Q: What does r²SCAN+rVV10 give for Cd4B6O13 in I-43m?
A: The calculated bandgap is 2.92 eV.

Task: estimate the HSE06 result for Mg3Fe3(PO4)4 in #1.
Answer: calculated bandgap 3.91 eV

Q: What does HSE06 give for Cs5BiO in Immm?
A: The calculated bandgap is 0.67 eV.

Task: estimate the DD-r²SCANH result for scheelite-type neodymium(III) arsenate (remark: 4f levels left out).
Answer: calculated bandgap 7.62 eV

Q: What does HSE06+D3 give for Sc2CBr2 in R-3m?
A: The calculated bandgap is 1.44 eV.

Q: What does r²SCAN+rVV10 give for ThCoSn in #189?
A: The calculated bandgap is 0.00 eV.

Q: What does HSE06 give for perovskite lanthanum tungsten nitride?
A: The calculated bandgap is 2.03 eV.
As measured, LaWN3 (R3c) has a band gap of 1.2 eV (powder).

Q: What does r2SCAN give for Y2CuGe4O12 in #2?
A: The calculated bandgap is 1.93 eV.